DFT results

Compound; Symmetry; System; Theory; Remark; Result; experimental value
T′-neodymium copper oxide; -; -; r²SCAN+D4; the highest polar mode's; frequency of the q = 0 transverse optical mode 515 cm^-1; -
rock-salt CrN; Fm-3m; -; HSE06 hybrid DFT; -; "isotropic modulus of rigidity 211 GPa; Young's modulus (isotropic average) 504 GPa; effective isotropic Poisson ratio 0.196; elastic stiffness constant C11 636 GPa; elastic stiffness constant C12 97.0 GPa; elastic stiffness constant C13 97.0 GPa"; "Young's modulus 400 GPa (B1-NaCl); CrN (Fm-3m): Poisson's ratio 0.22 (film), C11 540 GPa (film, X-ray diffraction strain analysis of a polycrystalline coating)"
lanthanum orthovanadate; P2₁/c, monoclinic; -; r²SCANh; -; calculated smallest direct band-gap energy E_g,dir 5.00 eV; -
Tl₂Hg₃S₄; C2/c, monoclinic; on the r2SCAN+rVV10 structure; DD-r²SCANH with spin-orbit coupling; -; calculated band-gap energy 2.44 eV; optical gap 2.05 eV (at an unstated temperature)
rock-salt tin monotelluride; -; on the r2SCAN structure; r²SCAN0; -; calculated band-gap energy 0.84 eV; band gap 0.3 eV (NaCl type)
W5Si3-type Cr₅Si₃; -; -; revPBE+D3; -; mean atomic volume 11.2 Å³/atom; volume 12.18 Å³/atom (diffraction)
L21 Ru₂MnSi; -; -; DFT-LDA; -; mean atomic volume 12.2 Å³/atom; -
zinc-blende beryllium monosulfide; -; on the r2SCAN structure; RPA; -; binding energy per atom relative to free atoms 4.29 eV per atom; cohesive energy 824 kJ/mol, or 4.27 eV per atom (heats of formation)
rubidium chlorate; R3m, rhombohedral; -; PET-OMat, harmonic, on a structure that the potential relaxed and DFT didn't; without LO-TO splitting; highest phonon wavenumber at q = 0 (without LO–TO splitting) 883 cm^-1; -
Nb₄AlC₃ MAX phase; -; -; SCAN; -; "lattice constant a 3.136 Å; lattice constant c 24.241 Å"; a = 3.12, c = 24.12 Å (MAX phase)
AuCu3-type LuPd₃; -; -; HSEsol; -; mean atomic volume 16.2 Å³/atom; volume 16.35 Å³/atom (diffraction)
chalcopyrite copper gallium ditelluride; -; -; revTPSS; -; formation enthalpy -0.18 eV per atom; formation enthalpy -168.2 kJ/mol
indium monophosphide; -; -; vdW-DF-cx; -; frequency of the q = 0 transverse optical mode 295 cm^-1; zone-centre TO phonon 307 cm⁻¹ (ZnS structure, infrared reflectivity oscillator fit)
MnSn2; I4/mcm; -; SCAN; -; mean atomic volume 20.8 Å³/atom; volume 19.94 Å³/atom (157 K, diffraction)
hashemite (barium chromate(VI)); -; -; vdW-DF3-opt2; -; mean atomic volume 15.2 Å³/atom; volume 15.38 Å³/atom (diffraction)
Fe2P-type Pt2Ge; P-62m; -; r2SCAN meta-GGA; -; "lattice constant a 6.721 Å; lattice constant c 3.564 Å"; a = 6.68, c = 3.53 Å (Fe2P type)
Cs2CuCl4; Pnma; -; MS2; -; formation enthalpy -1.53 eV per atom; -
orthorhombic CuFe₂S₃; -; -; r2SCAN meta-GGA; -; mean atomic volume 18.4 Å³/atom; volume 18.58 Å³/atom (diffraction)
hexagonal Sc3In; P63/mmc; -; r²SCANh; -; "lattice constant a 6.394 Å; lattice constant c 5.222 Å"; a = 6.421, c = 5.183 Å (D0_19)
B2 thallous bromide; -; -; rVV10; -; mean atomic volume 32.0 Å³/atom; volume 31.52 Å³/atom (diffraction)
Ag₆Mo₁₀O₃₃; P-1, triclinic; -; B3LYP; it relaxed far from the starting structure; formation enthalpy -1.76 eV per atom; -
NaInSe₂; R-3m, rhombohedral; -; DFT (PBE); -; lattice constant c 21.165 Å; a = 3.972, c = 20.89 Å (powder, X-ray diffraction)
Tl3AsSe3; R3m; -; LAK; -; B_0 17 GPa; -
Zr₂InC MAX phase; -; -; optB88-vdW; -; formation enthalpy -0.76 eV per atom; -